Calculated properties

According to PBE+D3(BJ), tin platinum selenide (Sn₂PtSe₆) [P3̄m1] (external pressure of 3 GPa) has a unit-cell edge length a of 3.796 Å, a c-axis lattice parameter of 15.88 Å, a density of 7.595 g/cm³, an average nearest-neighbor distance ⟨dNN⟩ of 2.646 Å, a shortest Se–neighbor distance in the first coordination shell of 2.522 Å and a longest Se–X distance (X = first-shell neighbor) of 2.709 Å.
At the DFT-PBEsol level, thallium lead bromide (TlPbBr₃) [Pm3̄m] (remark: doubtful) shows an average high-frequency dielectric constant of 4.827 and a directionally averaged long-wavelength refractive index of 2.197.
At the HSE06@PBE level, InAl3Sb4 [Amm2] shows a calculated minimum vertical band gap of 1.354 eV.
Measurements on unstrained AlSb (sphalerite, F-43m) find a density of 4.218 g/cm³. According to DFT (r2SCAN), wurtzite aluminum antimonide [P6₃mc] (under uniaxial strain of -1.5% in the [0001] direction) has a unit-cell edge length a of 4.371 Å, a c-axis lattice parameter of 7.076 Å, a density of 4.220 g/cm³, an average nearest-neighbor distance ⟨dNN⟩ of 2.664 Å, a shortest Sb–neighbor distance in the first coordination shell of 2.664 Å and a longest Sb–X distance (X = first-shell neighbor) of 2.671 Å.
Measurements on unstrained CdTe (F-43m) find a volume of 34.01 Å³/atom (diffraction). According to DFT (r2SCAN), rock-salt cadmium telluride (under biaxial strain of -0.5% in the (001) plane) has an average volume per atom of 28.0 Å³ per atom.
At the DFT (r2SCAN) level, TiGeSiO₆ [P2] (under biaxial strain of -3% in the (001) plane) shows an avg. in-plane stress (+ = tension) of -4.057 GPa.
At the DFT-PBEsol level, iron cobalt silicide (FeCo₂Si) [Fm3̄m] shows an average volume per atom of 10.8 Å³ per atom.
At the hybrid DFT (HSE06) level, ordered InP₀.₅As₀.₅ [P4̄m2] shows a calculated minimum vertical band gap of 0.703 eV.
According to PET-OMAD-S (machine-learned potential), ordered NbAs₀.₅P₀.₅ [Pc] (under uniaxial strain of -1.5% in the [100] direction) has a strain energy of 3.641 meV per atom and an axial stress under uniaxial loading (tensile positive) of -4.705 GPa.
According to SevenNet-l3i5 (machine-learned potential), Mg4Hf2SiGeN8 [P1] has a lowest zone-center optical phonon frequency (negative if imaginary) of 100.6 cm⁻¹.
According to DFT-PBE, cesium sodium scandium fluoride (Cs₂NaScF₆) [Fm3̄m] (keeping the Cs₂NaMnF₆ lattice) has a calculated minimum vertical band gap of 7.025 eV.
At the DFT (LDA) level, AgSbF2Br2 [Pmn21] (remark: doubtful: it includes the strain energy of another functional's geometry) shows an E_f of -1.38 eV per atom.
At the GFN1-xTB (tight binding) level, an isolated sheet of WSSe (isotropic in-plane strain of +1%) (remark: without LO-TO splitting) shows a highest Γ-point phonon frequency of 417 cm⁻¹.
According to hybrid DFT (HSE06), defect chalcopyrite CdAl2Te4 [I-4] (-1.5% biaxial strain in the (001) plane) has a calculated minimum vertical band gap of 2.776 eV.
According to PET-OMat-S (machine-learned potential), intermetallic LiZn₂ [P6/mmm] has a lowest zone-center optical phonon frequency (negative if imaginary) of 33.75 cm⁻¹.
At the SevenNet-0 (machine-learned potential) level, intermetallic LuYIn₄Ga₂ [Pmm2] (under biaxial strain of +2% in the (001) plane) shows an average volume per atom of 23.3 Å³ per atom.
Experiment gives RbI (Fm-3m) a highest zone-centre phonon of 76 cm⁻¹ (film, far-infrared transmission). At the RPBE level, CsCl-type rubidium iodide (under biaxial strain of +2% in the (001) plane) (remark: without LO-TO splitting) shows a highest Γ-point phonon frequency of 31 cm⁻¹.
According to DFT-PBEsol, ordered Hg₀.₅Cd₀.₅S₀.₅Te₀.₅ [P3m1] (under uniaxial strain of +1.5% in the [112̄0] direction) has an average volume per atom of 29.7 Å³ per atom.
According to PBE+D3(BJ), InBNP [P3m1] has a density of 5.047 g/cm³, an average nearest-neighbor distance ⟨dNN⟩ of 1.997 Å, a unit-cell edge length a of 2.902 Å, a c-axis lattice parameter of 15.40 Å and a mean first-shell distance at the In site of 2.840 Å.
At the PBE+D4 level, NaAgH₂O₂ [Pm] (remark: doubtful: it includes the strain energy of another functional's geometry) shows an E_f of -0.86 eV per atom.
According to DFT-PBEsol, lithium lutetium indium oxide (Li₂LuInO₄) [I4̄m2] (keeping the Li₂ScInO₄ lattice) has an average nearest-neighbor distance ⟨dNN⟩ of 2.125 Å and an average distance from the Lu site to its 6 nearest neighbors of 2.164 Å.
According to DFT-PBE, ordered Si₂.₅Ge₁.₅C [I4̄m2] has a unit-cell edge length a of 3.571 Å, a c-axis lattice parameter of 25.98 Å, a density of 3.833 g/cm³, an average nearest-neighbor distance ⟨dNN⟩ of 2.155 Å, a shortest Si–neighbor distance in the first coordination shell of 2.039 Å and a longest Si–X distance (X = first-shell neighbor) of 2.326 Å.
At the DFT-PBEsol level, magnesium hafnium oxide (Mg₃Hf₂O₇) [Cmc2₁] (remark: doubtful) shows a reciprocal of the direction-averaged inverse hole effective mass of 1.013 m0.
At the Stillinger-Weber (force field) level, ordered ZnS₀.₆₂₅Se₀.₃₇₅ [P3m1] (under uniaxial strain of +1% in the [11̄00] direction) shows an average volume per atom of 21.0 Å³ per atom.